First-principles data

* MnAl2Si (P63/mmc): Meep, on r²SCAN WGP ER (λ = 365 nm) 48.4 dB, WGP transmission T (λ = 365 nm) 54 %
* Mn-Pt-Ga compound Mn3Pt12Ga (P4/mmm, #123): r2SCAN site magnetic moment (max.) 4.08 Bohr magnetons, magnetization 0.68 T, modulus of the electron spin polarization P(EF) 19 %, magnetic energy difference ΔE = E_other − EFM (lowest-energy other order) 8 meV per magnetic atom
* Si2Se (Cmcm, #63), temperature: 300: HSE06+D3 lattice thermal conductivity along the c axis at room temperature (BTE, HSE06) 27.03 W/m·K
* Cu2ZnGeTeS3 (Cm, #8): r2SCAN electronic contribution to the dielectric constant 9.70, frequency of the lowest-lying optic mode at the zone centre 72 cm-1, ω_max(Γ) with LO–TO splitting 364 cm-1, largest principal static dielectric constant 12.8
* Cs4P2Se9 (C2/c, #15), (001) face: r²SCAN+rVV10 surface energy σ 0.25 J m⁻²
* In4PbBi3 (I4/mcm): r2SCAN modulus of rigidity (G) 10 GPa, Young's modulus E 27 GPa
* Zn4Se3S (I-42m, #121), temperature: 900, bands: hse06, carriers: electrons, doping: 19: phonons at Γ and the response to a field (r²SCAN+rVV10) DC dielectric constant specified in the AMSET settings 9.1, effective polar phonon energy 34 meV
* ZnTe (F-43m): LAK magnetic moment per atom 0.00 Bohr magnetons per atom
* K2PbO3 (potassium lead oxide) (Cmc21, #36): HSE06 calculated smallest direct band-gap energy Eg,dir 2.80 eV
* NaZn2InTe4 (sodium zinc indium telluride) (I-4, #82), (102) face: r2SCAN surface energy σ 0.25 J m⁻²
* Ba5Nb4O15 (barium niobium oxide) (P-3m1, #164): HSE06 calculated smallest direct band-gap energy Eg,dir 4.17 eV; vs experiment: smallest direct gap = 3.9 eV (powder, diffuse reflectance)
* MgTi4N5 (magnesium titanium nitride) (Immm, #71): G0W0@r²SCAN τe at 2 eV (G₀W₀) 2.6 fs, inelastic mean free path (IMFP) of 2 eV electrons from G₀W₀ 0.5 nm, inelastic mean free path (IMFP) of 5 eV electrons from G₀W₀ 0.3 nm, τh at 2 eV (G₀W₀) 6.9 fs, hole IMFP at 2 eV (G0W0) 3.2 nm
* chalcopyrite ZnSiAs2 (I-42d, #122): r2SCAN mass per unit volume 4.71 g/cm3, energy above the convex hull of competing phases -107 meV per atom, cohesive energy 3.24 eV per atom; vs experiment: density = 4.7 g/cm³ (chalcopyrite)
* LiYPdGe2 (lithium yttrium palladium germanide) (I-4m2, #119): r2SCAN mass per unit volume 6.49 g/cm3, energy above the convex hull of competing phases -34 meV per atom, cohesive energy 4.31 eV per atom, DOS at the Fermi level 0.30 per eV per atom
* As4S10 (R3c, #161): r2SCAN modulus of rigidity (G) 2 GPa, Young's modulus E 5 GPa
* RhPdB (rhodium palladium boride) (Fdd2, #43), (110) face: r2SCAN surface energy σ 1.92 J m⁻²
* CsCu3TiSe4 (cesium copper titanium selenide) (P21/m, #11): r2SCAN r2SCAN high-frequency relative permittivity 6.45
* CoAl6Ge2 (cobalt aluminum germanide) (P-62m, #189), (11-20) face, spin-paired calculation: r2SCAN surface energy σ 1.04 J m⁻²
* Ti3ON (Imm2, #44), spin-orbit: if heavy: r2SCAN ω_log (r2SCAN, with any SOC correction) 23.4 meV, clean-limit λL (r2SCAN, SOC-corrected where applicable) 69 nm, ξ0 (clean limit, r2SCAN + any SOC correction) 41 nm, superconducting gap variation across the Fermi surface (r2SCAN, SOC-corrected where applicable) 54 %, λep⟨(ħω)²⟩ in r²SCAN, including any correction for spin–orbit coupling 750 meV², μ₀H_c(0 K) 91 mT
* CsAuTe (cesium gold telluride) (Pmma, #51): r²SCAN+rVV10 B0 17 GPa
* MgHfN2 (magnesium hafnium nitride) (I41/amd, #141): Slack's formula on r²SCAN's elastic constants lattice thermal conductivity estimated with the Slack equation at room temperature 54.5 W/m·K
* La2Fe2S5 (Cmc21): HSE06 calculated smallest direct band-gap energy Eg,dir 2.00 eV
* K2Cu3Ge5O14 (P-1, #2): r²SCAN+U with independent particles and r²SCAN+U's gap, where absorption reaches 1 per μm optical absorption edge taken at α = 1 μm⁻¹ 2.39 eV
* Sr2La2O5 (strontium lanthanum oxide) (Cmce, #64): AMSET without the carriers' screening of phonons (r²SCAN's bands fitted to HSE06's, with spin-orbit coupling) relative contribution of polar optical phonons to electron scattering in the pure crystal at 600 K 99 %, ratio of the maximum n-type power factor along the best axis to the worst-axis power factor at the same carrier concentration (AMSET, 600 K) 10.1, peak n-type thermoelectric power factor S²σ at 600 K along the most favorable axis, from AMSET 2.7 μW/(cm K²), electrical conductivity at an electron concentration of 10¹⁹ cm⁻³ and 600 K (AMSET) 4 S/cm, μe (n = 10¹⁹ cm⁻³, 600 K, AMSET) 3 cm² V⁻¹ s⁻¹